DFT results

compound & symmetry & expt. & functional & remark & volume [Å3/atom] \\
\hline
AlCl3 (aluminum chloride) & C2/m & volume 22.09 Å³/atom (diffraction) & PBE+D3(BJ) & - & 22 \\
NbTaHfC$_{3}$ & Imm2 & - & PET-MAD-S 1.6 (machine-learned potential) & - & 12 \\
thortveitite-type In$_{2}$Ge$_{2}$O$_{7}$ & C2/m & volume 12.73 Å³/atom (300 K, diffraction) & PET-OMAD-S (machine-learned potential) & - & 13 \\
Th2SiGeO8 & I-4m2 & - & GGA-PBEsol & - & 14 \\
MoSeTe & P6$_{3}$mc & - & LDA & - & 22 \\
zinc-blende GaSb & - & - & PBE+D3 & - & 30 \\
WTe$_{2}$CrO$_{12}$ & Pmm2 & - & GGA-PBE & doubtful & 14 \\
EuLaP$_{2}$O$_{8}$ & I$\bar{4}$m2 & - & GGA-PBEsol & - & 13 \\
B2 VMn & - & volume 12.19 Å³/atom (diffraction) & PET-OMat-S (machine-learned potential) & - & 12 \\
Si$_{3}$CGe$_{2}$ & Imm2 & - & GGA-PBEsol & - & 17 \\
Mg3ZnS4 & R-3m & - & PET-OMAD-S (machine-learned potential) & - & 17 \\
NiFe & Pm$\bar{3}$m & NiFe (P4/mmm): volume 11.49 Å³/atom (diffraction) & GGA-PBEsol & - & 11 \\
ZnCdMgS$_{2}$O & Cmc2$_{1}$ & - & GGA-PBE & - & 19 \\
α-TiNI & - & volume 20.68 Å³/atom (diffraction) & PBE+D3(BJ) & - & 20 \\
VOCl & Pmmn & volume 16.44 Å³/atom (diffraction) & PBE+D3(BJ) & - & 16 \\
AuPdPt$_{2}$ & Pmm2 & - & EAM (force field) & - & 15 \\
Nb$_{3}$BC & Pmc2$_{1}$ & - & GGA-PBEsol & - & 12 \\
Ti$_{2}$SrBaO$_{6}$ & Fm$\bar{3}$m & - & PW91 & - & 13 \\
HgRb$_{2}$O$_{2}$ & Fmmm & HgRb2O2 (I4/mmm): volume 24.39 Å³/atom (diffraction) & GGA-PBEsol & - & 24 \\
BiF$_{5}$ & I4/m & volume 15.26 Å³/atom (diffraction) & SevenNet-0+D3(BJ) (machine-learned potential) & - & 16 \\
Sn$_{2}$Ge$_{2}$Se$_{3}$Te & Pm & - & rev-vdW-DF2 & - & 27 \\
TiMoGe2Si2 & C2 & - & PET-OMAD-S (machine-learned potential) & - & 14 \\
RuAsP & Pmn2$_{1}$ & - & GGA-PBEsol & - & 15 \\
VSSe & P3m1 & - & PBE+D3(BJ) & - & 17 \\